Simulation summary

Ti3S (No. 182), at the lattice parameters of Zr3S by HSE -> calculated E_gap 0.00 eV; vs observed: unstrained Ti3S (phase not stated): band gap = 0 eV (metallic, no gap)
post-perovskite MgGeO3 (Cmcm), +0.5% biaxial strain in the (001) plane by HSE -> calculated E_gap 4.61 eV; vs observed: unstrained MgGeO3 (Pbca): optical gap = 5.68 eV (polycrystal, 295 K, diffuse reflectance)
SbAlP2 (No. 115), at p = 2 GPa by r²SCAN -> electronic density of states near the Fermi level (within about 0.2 eV) 0.352 states/eV per atom, ⟨vF⟩ 5.421 10⁵ m/s
CuNi3Sn3 (No. 8) by HSE -> calculated E_gap 0.00 eV
Ta5S8 (C2/m), at 3 GPa by r2SCAN+D3(BJ) -> electronic density of states near the Fermi level (within about 0.4 eV) 0.305 states/eV per atom
K2TaSBr5 (No. 107) by LDA -> calculated direct gap Eg,dir 1.554 eV
Ge3SSe3Te2 (No. 8) by rev-vdW-DF2 -> volume 24.6 Å³/atom
CClAs (No. 107), at p = 1.5 GPa by r2SCAN+D3(BJ) -> second-order elastic constant C11 11.78 GPa, second-order elastic constant C12 17.23 GPa, second-order elastic constant C13 5.73 GPa, second-order elastic constant C33 41.72 GPa, second-order elastic constant C44 -3.44 GPa